DFT results

a hybrid's calculation of manganese's light (HSE06 ΔSCF on r2SCAN+U's structure, scaled to measurement) run on Sr3La(CN2)2F5 [Cm, No. 8] finished: Mn²⁺ emission energy = 2.05 eV
HSE06 run on BeGeO3 [P63cm, No. 185] finished: computed E_g = 5.16 eV
r2SCAN run on SrZrTiO5 [C2/c, No. 15] finished: atomic volume = 14.6 Å^3/atom
r2SCAN run on Cs3ZnCl5 [I4/mcm, No. 140] finished: formation energy = -2.05 eV/atom
r2SCAN+rVV10 run on KInGe4Se6S4 [C2221, No. 20] finished: atomic volume = 29.4 Å^3/atom
r2SCAN run on Y2OS2 [Pnma, No. 62] finished: density = 4.40 g cm⁻³, signed distance to the hull of all other phases (positive above) = 101 meV per atom, cohesive energy of the solid = 6.26 eV/atom
r2SCAN+rVV10 run on chalcopyrite cadmium silicon arsenide [I-42d, No. 122] finished: density = 5.09 g cm⁻³, signed distance to the hull of all other phases (positive above) = -49 meV per atom, cohesive energy of the solid = 3.26 eV/atom; vs experiment: density = 5.12 g/cm³ (chalcopyrite, from lattice constants)
r2SCAN+rVV10 run on aluminum arsenate [P21/c, No. 14] finished: effective mass of electrons = 0.45 mₑ
HSE06 run on LiMg3Ti7SiO16 [P1, No. 1] finished: density = 3.85 g cm⁻³, signed distance to the hull of all other phases (positive above) = 33 meV per atom
r2SCAN run on LiBaSr2CuSc2O5Te2 [I-4m2, No. 119] finished: formation energy = -2.69 eV/atom
r2SCAN run on Co3Si [Fm-3m] finished: bulk modulus B_0 = 226 GPa
LDA run on Lu3Ir4Si4 [Immm, No. 71] finished: atomic volume = 15.8 Å^3/atom
HSE06 run on Gd4Y12O23 [P1] finished: computed E_g = 1.71 eV
PBEsol run on NiCd2 [I4/mcm, No. 140] finished: formation energy = -0.01 eV/atom
r2SCAN run on Ti16Ni48C [P3m1], no spin finished: density = 8.09 g cm⁻³, cohesive energy of the solid = 5.14 eV/atom, density of states at the Fermi level = 0.358 per eV per atom
r2SCAN+rVV10 run on Cs5As3O10 [C2, No. 5] finished: bulk modulus B_0 = 27 GPa